Simulation summary

At the HSE level, rock-salt yttrium mononitride shows a theoretical band gap of 1.08 eV. Experimentally, it has a band gap of 1.5 eV. At the HSE level, Mg3HgAs16 (space group C2) shows a theoretical band gap of 0.79 eV. At the DD-RSH-CAM with spin-orbit coupling level, TiSnCl6 (space group R3) shows a theoretical band gap of 2.62 eV. At the r²SCAN+U level, scheelite lutetium orthovanadate shows a theoretical band gap of 2.99 eV. Measurements on LuVO4 (I41/amd) find a band gap of 3.76 eV (optical absorption). At the HSE level, Al5 Bi3 O12 (space group Ia-3d) shows a theoretical band gap of 4.36 eV. According to HSE, Co1 K1 Na2 O8 V2 (space group P-3) has a theoretical band gap of 3.95 eV. According to HSE, GeTe (space group P213) has a theoretical band gap of 0.53 eV. When GeTe (R3m) is measured, the optical gap is 0.8 eV (crystalline, approximate absorption edge, probably Burstein-shifted above the true gap). According to r²SCANh, Au2GaAlS4 (space group P2/m) has a theoretical band gap of 1.48 eV.